Calculated properties

DFT (r2SCAN) predicts that HfB2O5 (space group P31) has a volume of 8.4 Å³/atom.
hybrid DFT (HSE06) gives ZnWN<sub>2</sub> (space group R3m, #160) a volume of 10.5 Å³/atom.
hybrid DFT (HSE06) predicts that HgIn<sub>2</sub>SnP<sub>4</sub> (space group I-42m, #121) has a volume of 25.5 Å³/atom.
hybrid DFT (HSE06) predicts that CaTaSbO<sub>6</sub> (space group P312, #149) has a volume of 13.5 Å³/atom.
DFT (r2SCAN) gives BaHo<sub>2</sub>PdO<sub>5</sub> (space group Pnma, #62) a volume of 14.1 Å³/atom. Experimentally, BaHo2PdO5 (P4/mbm) has a volume of 13.84 Å³/atom (diffraction).
r2SCANh gives ZnSb<sub>2</sub> (space group P2<sub>1</sub>/c, #14) a volume of 30.9 Å³/atom.
r2SCAN+rVV10 gives LiSiSe (space group P-3m1, #164) a volume of 20.5 Å³/atom.
hybrid DFT (HSE06) predicts that RaNiO(O<sub>2</sub>) (space group P2<sub>1</sub>/m, #11) has a volume of 15.7 Å³/atom.
r2SCAN+rVV10 gives Rb<sub>3</sub>Ag<sub>2</sub>GaS<sub>4</sub> (space group P2<sub>1</sub>/c, #14) a volume of 29.6 Å³/atom.
DFT (r2SCAN) predicts that MoRe<sub>2</sub>B<sub>6</sub> (space group R-3m, #166) has a volume of 9.1 Å³/atom.
rev-vdW-DF2 predicts that HgSe (space group P-3m1, #164) has a volume of 29.3 Å³/atom. As measured, HgSe (F-43m) has a volume of 28.07 Å³/atom (diffraction).
DFT (r2SCAN) predicts that Ca<sub>2</sub>Pt<sub>9</sub>Ga<sub>8</sub> (space group R-3m, #166) has a volume of 16.9 Å³/atom.
DFT (r2SCAN) gives Hf<sub>5</sub>Si<sub>3</sub> (space group I4/mcm, #140) a volume of 18.2 Å³/atom.
DFT (r2SCAN) gives HgZnGa<sub>4</sub>O<sub>8</sub> (space group F-43m, #216) a volume of 11.1 Å³/atom.
DFT (r2SCAN) gives Sr<sub>3</sub>GeO<sub>5</sub> (space group P4/ncc, #130) a volume of 15.4 Å³/atom.
r2SCAN+rVV10 predicts that Rb<sub>2</sub>GeCl<sub>6</sub> (space group Fm-3m, #225) has a volume of 26.3 Å³/atom.